| compound | symmetry | case | functional | remark | result | expt. |
|---|---|---|---|---|---|---|
| Ni3Pt | - | thin film exposing the (111) face, ~8 Å thick, outermost Pt replaced by Mn | DFT (PBE) | - | near-Fermi-level density of states (DOS, window half-width ≈ 0.2 eV) 1.275 states/eV per atom; spin polarisation of the electronic states near the Fermi level -67.95 %; maximum local spin moment 3.721 μ_B | - |
| yttrium platinum antimonide | F-43m | - | HSE06 hybrid DFT | - | calculated energy gap 0.90 eV | band gap = 0.16 eV (high-temperature resistivity) |
| AlScYN3 (11-20) surface | P3m1 | 4.8 Å thick | PET-OMAD-S+D3(BJ) (machine-learned potential) | - | surface energy 3.08 J m⁻² | - |
| Ti2SiGe | P2/m | - | PET-MAD-S 1.6 (machine-learned potential) | - | average volume per atom 15.2 Å³ per atom | - |
| cotunnite-type calcium hydride (010) surface | Pnma | 3.6 Å thick | r2SCAN meta-GGA | - | slab thickness between the outermost nuclei 2.347 Å; shortest nearest-neighbor distance 2.225 Å | - |
| MoSeTe | P-6m2 | point defect W_Mo (next to 6 Te), 1 of 8 replaced | SevenNet-l3i5+D3(BJ) (machine-learned potential) | - | substitutional energy 0.60 eV | - |
| InSc2N3 | Immm | point defect C_N (site 1 of 2), biaxial ε∥ = +2.4% in (001) ({110} in cubic indices), 1/15 substitution | DFT (PBEsol) | - | lattice parameter along the a axis 3.297 Å; unit-cell parameter b 4.648 Å; unit-cell parameter c 9.452 Å; average nearest-neighbor distance at the 6-coordinate dopant site 2.296 Å; change in average atomic volume -0.077 % | - |
| AlGa3In2As6 | P3m1 | point defect Si_Ga (site 3 of 3), Si doping level: 16.7% | DFT (PBE) | - | calculated HOMO-LUMO gap 0.000 eV | - |
| NbTi2N3 (001) surface | I4/mmm | 12.8 Å thick | PET-OMat-S (machine-learned potential) | - | surface energy 1.16 J m⁻² | - |
| TiZrS4 | P21/m | point defect S_i^{×}, 24-atom host supercell, chemical potentials taken from the elemental phases | DFT (PBE) | doubtful: it includes the strain energy of another functional's geometry | formation enthalpy 2.22 eV | - |
| NiMnP (010) surface | Pnma | 3.4 Å thick | DFT (PBE) | - | surface energy 1.62 J m⁻² | - |
| Ga4InAl3O12 | P-3m1 | - | DFT (PBEsol) | doubtful: it includes the strain energy of another functional's geometry | mixing energy relative to InGaO3 and AlGaO3 in the P63/mmc structure 17.05 meV/atom | - |
| LuN | Fm-3m | - | DFT-LDA | doubtful | G_VRH 162.3 GPa; isotropic Young's modulus in the Voigt–Reuss–Hill (VRH) scheme 386.7 GPa; elastic stiffness constant C11 448.4 GPa; elastic stiffness constant C12 88.65 GPa; elastic stiffness constant C44 151.6 GPa; Hill-averaged Poisson ratio 0.191 | - |
| W5S4Se2Te4 | Cm | - | PET-OMat-S+D3(BJ) (machine-learned potential) | - | G_VRH 33.73 GPa; isotropic Young's modulus in the Voigt–Reuss–Hill (VRH) scheme 83.46 GPa; Hill-averaged Poisson ratio 0.237 | - |
| auric oxide (010) surface | Fdd2 | 6.4 Å thick | r2SCAN meta-GGA | - | VBM depth below vacuum 6.70 eV | - |
| iron monoboride (001) surface | Cmcm | 4.4 Å thick | DFT (PBE) | - | electron work function 5.00 eV | FeB (Pnma): work function = 3.6 eV |
| aluminum monoselenide | C2/m | - | PET-OMat-S+D3(BJ) (machine-learned potential) | - | average volume per atom 25.6 Å³ per atom | - |
| AlGaN2 | P-4m2 | - | DFT (PBEsol) | - | average volume per atom 10.9 Å³ per atom | - |
| cementite-type Pd3P | - | - | PET-MAD-S 1.6 (machine-learned potential) | - | ΔHf -0.52 eV per atom | - |
| Ni2Co2WSi7 | R3m | - | DFT (PBE) | doubtful: it includes the strain energy of another functional's geometry | ΔHf -0.30 eV per atom | - |
| Si2CGe | P3m1 | point defect V_Ge^{×}, 36-atom host supercell, chemical potentials taken from the elemental phases | DFT (PBEsol) | doubtful | formation enthalpy -1.73 eV | - |
| zirconium titanate (100) surface | C2/m | 12.2 Å thick | DFT (PBEsol) | - | electron affinity (EA) 3.82 eV | - |
| Bi2InSbTe6 | Cm | - | PET-OMat-S+D3(BJ) (machine-learned potential) | - | average volume per atom 32.4 Å³ per atom | - |
| CrMnGe2 (110) surface | Fm-3m | 8.2 Å thick | DFT-LDA | - | net spin moment 0.80 μB per atom | - |